crystal; space group; system; functional; remark; result; measured
Ta2NbGe2; P4/mbm; -; PBEsol; -; "elastic stiffness c33 279.1 GPa; elastic stiffness c44 130.4 GPa; VRH Poisson's ratio 0.296; vL (polycrystal) 5.173 km/s; transverse wave speed cT in a polycrystalline solid 2.785 km/s; Debye characteristic temperature from elastic data 364.9 K"; -
CsAgLi2Sn2S4; Cm; on the lattice of CsKLi2Sn2S4; PBEsol; without LO-TO splitting; maximum zone-center phonon frequency (no LO-TO splitting) 481 cm^-1; -
Ta2Se3; P2_1/m; +2.4% (100) biaxial strain; HSE06; -; calculated energy band gap 0.00 eV; -
CuGaC4PN3; R3m; -; r2SCAN+D3(BJ)-ATM; -; highest zone-center phonon frequency of the computed cell 2290 cm^-1; -
ScInO3; Pmn2_1; -; PBEsol; -; enthalpy of formation -2.45 eV/atom; -
TiCu2; Cmcm; -; PBEsol; -; "unit-cell edge length a 7.857 Å; lattice constant b 4.510 Å; lattice constant c 4.348 Å; ρ 7.542 g/cm³; mean nearest-neighbor separation 2.552 Å"; -
Ga6Sb3SeS2; C2/m; -; PET-OMAD-S (machine-learned potential); -; bulk modulus B0 63 GPa; -
Au5InP; P4/mmm; -; r2SCAN+rVV10; -; density of states within about 0.2 eV of the Fermi energy 0.324 states/eV per atom; -
rhombohedral BaTiO3; R3m; P = 10 GPa; AM05; -; calculated lowest direct band-gap energy E_dir 1.917 eV; BaTiO3 (P4mm) at ambient pressure: smallest direct gap 3.05 eV (298 K, optical absorption)
FeNi7; Fm-3m; -; r²SCAN; -; enthalpy of formation -0.05 eV/atom; -
Cd8S6TeSe; Pm; cell parameters taken from Hg8S6TeSe; HSE06; -; calculated energy band gap 1.83 eV; -
Rh2PdAuNi4Ge4; I4mm; +1.6% (001) biaxial strain; BLYP; -; density of states within about 0.4 eV of the Fermi energy 0.352 states/eV per atom; -
Nb5Fe; P4/mmm; (001) plane strained biaxially by +1.6%, remaining dimensions unchanged; PBEsol+SOC; -; "density of states within about 0.2 eV of the Fermi energy 1.061 states/eV per atom; maximum site-projected spin moment 1.371 μ_B; maximum absolute site-resolved orbital moment m_orb 0.040 μ_B"; -
Li2BaSnO4; I-42m; -; SevenNet-l3i5 (machine-learned potential); -; bulk modulus B0 67 GPa; -
LaPdCu4; Cmmm; -; MACE-MPA-0 (machine-learned potential); -; bulk modulus B0 99 GPa; -
MgAgPtZn; F-43m; -; PBEsol; -; enthalpy of formation -0.44 eV/atom; -
ordered Hf1.5Ti0.5Rh; P4mm; -0.75% (001) biaxial strain; SCAN; -; "density of states within about 0.2 eV of the Fermi energy 0.594 states/eV per atom; E_strain 1.075 meV/atom; average in-plane normal stress (+ tensile, − compressive) -1.689 GPa"; -
Ta2TiV2N5; P3m1; -; PBEsol; -; "density of states within about 0.2 eV of the Fermi energy 0.321 states/eV per atom; Voigt–Reuss–Hill shear modulus 234.6 GPa; Young's modulus E in the Hill approximation 570.4 GPa; elastic stiffness c11 620.1 GPa; elastic stiffness c12 193.2 GPa; elastic stiffness c13 134.3 GPa"; -
MnCo2Sn; P4/mmm; -; HSE06; -; magnetization M 1.77 μ_B/atom; MnCo2Sn (Fm-3m): saturation moment per atom 1.27 μB (saturation magnetisation)
CaAl2O4; Cmcm; -; r²SCAN; -; calculated energy band gap 5.35 eV; -
CuAgCoBr4; I-4; +3% [110] uniaxial strain; SOGGA; -; magnetization M 0.43 μ_B/atom; -
As4Se3SCl4; Cm; -; HSE06+D3(BJ); -; CBM effective mass 0.46 mₑ; -
CsNaHgSe2; I-4m2; -; PBEsol; -; enthalpy of formation -0.84 eV/atom; -
Li4HgP2; R-3m; -; evGW0@r2SCAN; -; calculated lowest direct band-gap energy E_dir 2.547 eV; -